Q: What does hybrid DFT (HSE06) give for Ba3AsN [Pm-3m, cubic]?
A: The calculated energy gap is 0.64 eV.

Q: What does hybrid DFT (HSE06) give for Na2LiPdF6 [P2_1/c, monoclinic]?
A: The calculated energy gap is 2.80 eV.

Task: estimate the hybrid DFT (HSE06) result for Ba2SnVO6 [I4/mmm].
Answer: calculated energy gap 2.81 eV

Q: What does DFT (r2SCAN) give for Ti2Pt2GaSb [I-42d, tetragonal]?
A: The calculated energy gap is 0.92 eV.

Task: estimate the hybrid DFT (HSE06) result for SrPt3Sn2 [P6/mmm].
Answer: calculated energy gap 0.00 eV

Task: estimate the DFT (r2SCAN) result for Rh2Ga5 [C2/c, monoclinic].
Answer: calculated energy gap 0.00 eV

Q: What does hybrid DFT (HSE06) give for thortveitite-type cadmium pyrovanadate?
A: The calculated energy gap is 3.95 eV.

Task: estimate the hybrid DFT (HSE06) result for CsCa2Cr2H11 [I4/mmm, tetragonal].
Answer: calculated energy gap 4.39 eV

Q: What does DFT (r2SCAN) give for Ti3Ni2IrAl3 [P-62m]?
A: The calculated energy gap is 0.00 eV.

Q: What does hybrid DFT (HSE06) give for La5AsSe4 [I4/mmm, tetragonal]?
A: The calculated energy gap is 0.00 eV.

Task: estimate the hybrid DFT (HSE06) result for KPu2Cl7 [Cmmm, orthorhombic].
Answer: calculated energy gap 3.48 eV

Task: estimate the hybrid DFT (HSE06) result for Rb2TiSe2S [P-1].
Answer: calculated energy gap 2.20 eV

Q: What does hybrid DFT (HSE06) give for CuInHfS3 [P21/m]?
A: The calculated energy gap is 1.34 eV.

Task: estimate the hybrid DFT (HSE06) result for silver niobate [R-3, rhombohedral].
Answer: calculated energy gap 3.90 eV
Measurements on AgNbO3 (phase not stated) find a band gap of 2.7 eV.

Q: What does hybrid DFT (HSE06) give for CaPb2CdTe4 [P2/m, monoclinic]?
A: The calculated energy gap is 0.18 eV.

Task: estimate the hybrid DFT (HSE06) result for PtTe [P42/mmc].
Answer: calculated energy gap 0.08 eV
Experiment gives PtTe (R-3m) a band gap of 0 eV (a metal, no gap).

Q: What does hybrid DFT (HSE06) give for Na2Ag3F8 [P-1, triclinic]?
A: The calculated energy gap is 2.72 eV.

Q: What does hybrid DFT (HSE06) give for Ag3NbF8 [C222, orthorhombic]?
A: The calculated energy gap is 3.01 eV.

Task: estimate the hybrid DFT (HSE06) result for Cs3SbO4 [Pnma, orthorhombic].
Answer: calculated energy gap 4.65 eV

Q: What does r2SCAN+rVV10 give for KTlTe5 [Cm, monoclinic]?
A: The calculated energy gap is 0.00 eV.

Task: estimate the hybrid DFT (HSE06) result for KSn2VBr8 [P-1, triclinic].
Answer: calculated energy gap 2.22 eV

Task: estimate the hybrid DFT (HSE06) result for Nb4Co5Sb5 [I-4, tetragonal].
Answer: calculated energy gap 1.48 eV

Q: What does hybrid DFT (HSE06) give for Rb2BaCr2O8 [R-3m]?
A: The calculated energy gap is 4.47 eV.

Q: What does hybrid DFT (HSE06) give for NaLiUF6 [P4_2nm, tetragonal]?
A: The calculated energy gap is 3.66 eV.

Q: What does hybrid DFT (HSE06) give for strontium sulfoapatite (Sr10(PO4)6S)?
A: The calculated energy gap is 4.71 eV.

Q: What does hybrid DFT (HSE06) give for CoRh2Se2 [Ibam, orthorhombic]?
A: The calculated energy gap is 0.00 eV.

Q: What does hybrid DFT (HSE06) give for RbScCr2O8 [Pnma, orthorhombic]?
A: The calculated energy gap is 4.00 eV.

Task: estimate the hybrid DFT (HSE06) result for OsICl6 [C2/m].
Answer: calculated energy gap 1.04 eV

Task: estimate the DFT (r2SCAN) result for Hf3As2 [Pnma, orthorhombic].
Answer: calculated energy gap 0.00 eV

Task: estimate the hybrid DFT (HSE06) result for CaBi2O4 [Imma, orthorhombic].
Answer: calculated energy gap 2.43 eV

Task: estimate the hybrid DFT (HSE06) result for RhGeTe [P2_1/c, monoclinic].
Answer: calculated energy gap 0.69 eV

Task: estimate the hybrid DFT (HSE06) result for selenium monosulfide [C2, monoclinic].
Answer: calculated energy gap 2.41 eV